{"compound": "ordered GaTeBr0.5I0.5", "space_group": "Cm, #8", "method": "PET-OMat-S+D3(BJ) (machine-learned potential)", "formation energy [eV per atom]": -0.6}
{"compound": "K2CdGeS4", "space_group": "I-4, #82", "method": "r2SCAN", "lowest zone-centre optic mode frequency (negative when imaginary) [cm^-1]": 59.91, "mean clamped-ion dielectric constant": 4.186, "isotropically averaged refractive index n(λ → ∞)": 2.046, "optical anisotropy Δn (n_e − n_o)": -0.096}
{"compound": "MgLuAlO4", "space_group": "Imma, #74", "system": "uniaxial strain ∥ [010]: -1%", "method": "PBEsol", "ε_s": 12}
{"compound": "Cu2ZnSiS2Se2", "space_group": "Fmm2, #42", "method": "LDA", "atomic volume [Å3/atom]": 19}
{"compound": "Au2GaAlO4", "space_group": "Pnnm", "method": "r2SCAN", "atomic volume [Å3/atom]": 12}
{"compound": "Y3Ag2AuCu3In3", "space_group": "Imm2, #44", "method": "PBEsol", "density of states within about 0.4 eV of the Fermi energy [states/eV per atom]": 0.374, "VRH shear modulus G [GPa]": 30.36, "E_VRH [GPa]": 82.33, "maximum zone-centre vibrational frequency of the computational cell [cm^-1]": 180.0, "enthalpy of mixing ΔH_mix from the F-43m end members YAgCuIn and YAuCuIn [meV atom⁻¹]": -0.458, "ν_H": 0.356}
{"compound": "FeF4", "space_group": "Cmmm, #65", "method": "rev-vdW-DF2", "remark": "not the ground state", "total magnetic moment per atom [μB per atom]": 0.0}
{"compound": "ordered Sn0.5Si2.5P4", "space_group": "Pm, #6", "method": "r2SCAN", "remark": "doubtful: the result may have an error that comes from the set-up or the analysis", "avg. 1NN shell distance (P site) [Å]": 2.272}
{"compound": "tetragonal WO3", "space_group": "P4/ncc", "system": "+1.5% uniaxial strain along [110]", "method": "HSE06", "remark": "without LO-TO splitting", "highest Γ-point phonon frequency [cm^-1]": 1104}
{"compound": "ZnSnF6", "space_group": "R-3, #148", "method": "DSH", "calculated lowest direct band-gap energy E_dir [eV]": 10.24}
{"compound": "KCoTe2", "space_group": "R3m, #160", "system": "same cell size and shape as KCoSe2", "method": "LDA", "density of states within about 0.2 eV of the Fermi energy [states/eV per atom]": 0.440, "mean Fermi velocity ⟨v_F⟩ [10⁵ m/s]": 2.485}
{"compound": "In2AlP3", "space_group": "P-3m1, #164", "system": "-2% equibiaxial strain in (0001)", "method": "PBEsol", "300 K lattice-scattering resistivity in the basal plane [μΩ·cm]": 37.87, "phonon-limited electrical resistivity ρ_c at 300 K [μΩ·cm]": 41.34, "λ": 0.982, "electron mean free path λ (300 K) [nm]": 3.262}
{"compound": "ZnAlAsSe", "space_group": "R3m", "system": "-1.5% biaxial strain in the (0001) plane", "method": "PBEsol", "calculated lowest direct band-gap energy E_dir [eV]": 1.333}
{"compound": "La2S2Se", "space_group": "Immm, #71", "method": "PBEsol", "ε_s": 14}
{"compound": "ordered Mg0.125Cd0.25Zn0.625S", "space_group": "P3m1, #156", "method": "r2SCAN", "calculated lowest direct band-gap energy E_dir [eV]": 2.202}
{"compound": "InGa4BAs6", "space_group": "P3m1", "method": "GFN1-xTB (tight binding)", "VRH shear modulus G [GPa]": 27.11, "E_VRH [GPa]": 71.78, "C11 [GPa]": 103.9, "C12 [GPa]": 49.94, "C13 [GPa]": 42.15, "C33 [GPa]": 138.4}
{"compound": "VPt", "space_group": "P4/mmm, #123", "system": "+1% equibiaxial strain in (001)", "method": "MEAM (force field)", "atomic volume [Å3/atom]": 14, "experiment": "unstrained VPt (P4/mmm): volume 14.08 Å³/atom (diffraction)"}
{"compound": "MgTiZn", "space_group": "P4/nmm, #129", "method": "N12", "atomic volume [Å3/atom]": 17}
{"compound": "RbLi2YCl6", "space_group": "R-3, #148", "system": "+3.6% [0001]/[1-100] shear strain", "method": "PET-OMAD-S (machine-learned potential)", "lowest zone-centre optic mode frequency (negative when imaginary) [cm^-1]": 40.51}
{"compound": "ordered Ge0.125Si0.875", "space_group": "P-43m, #215", "system": "uniaxial strain ∥ [111]: +2.4%", "method": "HSE06", "calculated lowest direct band-gap energy E_dir [eV]": 0.897}
{"compound": "Cs2RbScF6", "space_group": "Fm-3m, #225", "system": "same cell size and shape as Cs2RbAlF6", "method": "PBEsol", "lowest zone-centre optic mode frequency (negative when imaginary) [cm^-1]": -67.76, "mean clamped-ion dielectric constant": 2.460, "isotropically averaged refractive index n(λ → ∞)": 1.568, "optical anisotropy Δn (n_e − n_o)": 0.000}
{"compound": "InCrO2", "space_group": "R-3m", "system": "+1.5% biaxial strain in the (11-20) plane, other dimensions held", "method": "HSE06", "lowest zone-centre optic mode frequency (negative when imaginary) [cm^-1]": 71.91}
{"compound": "LuZnGa2", "space_group": "P4/mmm", "method": "SevenNet-0 (machine-learned potential)", "C44 [GPa]": 32.89, "ν_H": 0.326, "longitudinal sound speed in the polycrystalline material [km/s]": 3.487, "transverse elastic wave velocity in the polycrystal [km/s]": 1.770, "θ_D^el [K]": 223.3}
{"compound": "In4AlPN4", "space_group": "Imm2, #44", "method": "MS-PBEl", "enthalpy of mixing ΔH_mix from the Imm2 end members In4AlP5 and In4AlN5 [meV atom⁻¹]": 91.22}